DFT results

crystal; space group; case; functional; result; observed
Zr-Au compound ZrAu; P4/nmm; -; r²SCAN+rVV10; "density of states N(E) averaged over approximately EF ± 0.2 eV 0.508 states/eV per atom; average band velocity magnitude at EF 5.149 10⁵ m/s"; -
Ba2AlTaO6 (barium aluminum tantalate); Fm-3m; -; hybrid DFT (HSE06); "volumetric mass density 7.630 g cm⁻³; average nearest-neighbor distance ⟨dNN⟩ 2.146 angstrom; cell parameter a 7.957 angstrom; ⟨dNN⟩ (Ta site, 6-fold coordination) 2.003 angstrom"; -
Ca2SnSe2S2; Pbam; -; DFT-LDA; B0 58 GPa; -
Ga3P2As; C2/m; -; HSE12; calculated minimum direct energy gap 1.915 eV; -
GaB2N2P; I-4m2; -; DFT (r2SCAN); "transverse sound velocity vt of the polycrystalline aggregate 6.272 km/s; elastic-constant Debye temperature TD 967.5 K"; -
Hf2GaN (hafnium gallium nitride); P63/mmc; -; HISS; atomic volume 15.3 Å^3/atom; -
Sr2Au2PSb; Amm2; -; DFT (r2SCAN); "cell parameter a 8.631 angstrom; b 4.557 angstrom; c lattice constant 7.889 angstrom; volumetric mass density 7.727 g cm⁻³; average nearest-neighbor distance ⟨dNN⟩ 2.855 angstrom; average distance from Au to its 3 nearest neighbors 2.630 angstrom"; -
Sr-Ca-Ag-Bi compound SrCaAgBi; F-43m; -; PET-OMAD-S (machine-learned potential); "G_VRH 20.47 GPa; isotropic Young's modulus in the Voigt–Reuss–Hill (VRH) scheme 51.65 GPa; C11 66.84 GPa; C12 20.71 GPa; C44 18.91 GPa; Poisson's ratio from the Hill-averaged bulk and shear moduli 0.262"; -
TaGeSi; I4mm; -; TPSS; atomic volume 15.1 Å^3/atom; -
W2InGaO8 (tungsten indium gallium oxide); Imm2; at 3 GPa; DFT (r2SCAN); min. optical phonon freq. at Γ (imag. as negative) 87.68 cm⁻¹; -
Y3HfN4; Cmmm; -; WC; atomic volume 13.4 Å^3/atom; -
MoO3 (molybdenum(VI) oxide); P63; +2.4% biaxial strain in the (10-10) plane, other dimensions held; DFT (PBEsol); calculated minimum direct energy gap 2.389 eV; MoO3 (orthorhombic alpha-MoO3, Pnma): smallest direct gap = 3.2 eV (nanostructure, diffuse reflectance spectroscopy)